Simulation summary

Formula, Space group, experiment, Method, Result
1T-ZrS2, P-3m1, a = 3.662 Å (hexagonal), HSEsol, unit cell dimension a 3.643 Å; c-axis lattice parameter 5.997 Å
cubic Laves phase NbCo2, -, a = 6.758 Å (C15 Cu2Mg type), rVV10, unit cell dimension a 6.770 Å
HgCl, I4/mmm, "a = 4.46, c = 10.91 Å (HgCl type)", vdW-DF-cx, unit cell dimension a 4.439 Å; c-axis lattice parameter 10.987 Å
Cs2MgSn3Se8, P2_12_12_1, "a = 7.905, b = 12.766, c = 18.474 Å (293 K, diffraction, on the paper's own axes)", vdW-DF-cx, unit cell dimension a 7.889 Å; b-axis length 12.542 Å; c-axis lattice parameter 18.500 Å
LiGaSe2, Pna21, "a = 6.832, b = 8.237, c = 6.535 Å (diffraction, on the paper's own axes)", optB86b-vdW, unit cell dimension a 6.901 Å; b-axis length 8.261 Å; c-axis lattice parameter 6.610 Å
tetrahedrite Cu12Sb4S13, -, a = 10.34 Å (tetrahedrite), DFT-r2SCAN, unit cell dimension a 10.313 Å
GdNi, Cmcm, "a = 3.764, b = 10.329, c = 4.242 Å (diffraction, on the paper's own axes)", HSE06+D3, unit cell dimension a 3.601 Å; b-axis length 9.908 Å; c-axis lattice parameter 4.291 Å
CsCdInTe3, C2/c, -, rVV10, unit cell dimension a 12.737 Å; b-axis length 12.737 Å; c-axis lattice parameter 24.770 Å; angle between the a and c axes 97.41 degrees